First-principles data

Task: estimate the DFT-HSE06 result for MgCd$_2$ZnO$_4$(010) surface (No. 12) (4.7-Å-thick slab).
Answer: calculated bandgap energy 0.6 eV

Q: What does DFT (LDA) give for a 2D sheet of VTe$_2$H (No. 160) (2-layer slab)?
A: The calculated bandgap energy is 0.7 eV.

Task: estimate the DFT-PBEsol result for U$_3$O$_8$(10$\bar{1}$0) surface (No. 189) (5.9-Å-thick slab) (remark: doubtful).
Answer: calculated bandgap energy 0.0 eV
Experimentally, U3O8 (Amm2) has a band gap of 1.89 eV (film, UV-vis spectroscopy).

Task: estimate the HSE12s result for Ta$_5$Mo$_4$Ni(101) surface (No. 123) (9.4-Å-thick slab).
Answer: calculated bandgap energy 0.0 eV

Task: estimate the N12 result for Y$_5$Ga$_3$Ge (No. 8).
Answer: calculated bandgap energy 0.0 eV

Task: estimate the DFT-HSE06 result for Sc$_3$RuGa$_2$Al$_3$(10$\bar{1}$0) surface (No. 189) (17.2-Å-thick slab).
Answer: calculated bandgap energy 0.0 eV

Task: estimate the r²SCAN+SOC result for Y6Rh5Cu (Cmmm).
Answer: calculated bandgap energy 0.0 eV

Task: estimate the r²SCAN+SOC result for TaW$_2$MoP$_4$(11$\bar{2}$0) surface (No. 187) (4.8-Å-thick slab).
Answer: calculated bandgap energy 0.0 eV

Q: What does HSEsol give for the (11-20) surface of VPdS2 (P-6m2) (4.6 Å film)?
A: The calculated bandgap energy is 0.0 eV.

Q: What does HSE03 give for PtGeTe(100) surface (No. 29) (12.5-Å-thick slab)?
A: The calculated bandgap energy is 0.0 eV.

Q: What does optB86b-vdW give for YTaAl(100) surface (No. 129) (10.1-Å-thick slab)?
A: The calculated bandgap energy is 0.0 eV.

Q: What does DFT-PBEsol give for CaYIrZn (No. 5)?
A: The calculated bandgap energy is 0.0 eV.

Task: estimate the DFT-PBEsol result for a (111) film of YbPb3 (about 8 Å thick).
Answer: calculated bandgap energy 0.0 eV

Task: estimate the DFT-HSE06 result for Ag$_4$CuIn(11$\bar{2}$0) surface (No. 156) (4.4-Å-thick slab).
Answer: calculated bandgap energy 0.0 eV

Task: estimate the HSEsol result for ordered Cd$_{0.8}$Hg$_{0.2}$Se(11$\bar{2}$0) surface (No. 160) (8.6-Å-thick slab).
Answer: calculated bandgap energy 1.9 eV

Task: estimate the B1WC result for K2PdZnCdCl8 (Cm).
Answer: calculated bandgap energy 3.0 eV